DFT results

According to PET-OMat-S (machine-learned potential), TiVO4 (space group Cmmm, No. 65) has a volume of 10.5 Å³/atom.

At the PET-OMat-S (machine-learned potential) level, Ti2Pt2GeSi (space group R3m, No. 160) shows a volume of 17.5 Å³/atom.

At the PBE+D3(BJ) level, WSSe (space group P-3m1, No. 164) shows a volume of 18.6 Å³/atom.

According to r2SCAN, ScGaO3 (space group R32) has a volume of 10.7 Å³/atom.

At the SevenNet-l3i5 (machine-learned potential) level, ordered ZnS0.5Se0.5 (space group R3m, No. 160) shows a volume of 21.9 Å³/atom.

At the PET-MAD-S 1.6 (machine-learned potential) level, ScAl2Ru3 (space group P-3m1, No. 164) shows a volume of 14.3 Å³/atom.

In experiments on Tl3AsSe3 (R3m), the volume is 28.50 Å³/atom (diffraction). At the LAK level, Tl3AsSe3 (space group R3m, No. 160) shows a volume of 33.2 Å³/atom.

According to MACE-MPA-0 (machine-learned potential), NiCu4Al5 (space group Cm, No. 8) has a volume of 13.8 Å³/atom.

According to PBEsol, CdHgZr2S6 (space group R32, No. 155) has a volume of 22.1 Å³/atom.

According to SevenNet-0 (machine-learned potential), K2Li8TaNbO10 (space group P1, No. 1) has a volume of 11.4 Å³/atom.

According to SevenNet-l3i5+D3(BJ) (machine-learned potential), ordered Cd0.75Zn0.25Te (space group Cm, No. 8) has a volume of 33.1 Å³/atom.

According to MACE-MPA-0 (machine-learned potential), CuPt (space group P4/mmm) has a volume of 13.8 Å³/atom.

At the PBEsol level, zincblende SnC shows a volume of 16.3 Å³/atom.

According to SevenNet-0 (machine-learned potential), TiTaW2 (space group Cmm2, No. 35) has a volume of 16.7 Å³/atom.

In experiments on AlCu (C2/m), the volume is 14.03 Å³/atom (diffraction). According to PBEsol, AlCu (space group P-6m2, No. 187) has a volume of 13.3 Å³/atom.

According to PW91, LaVN2F2 (space group Imma, No. 74) has a volume of 16.7 Å³/atom.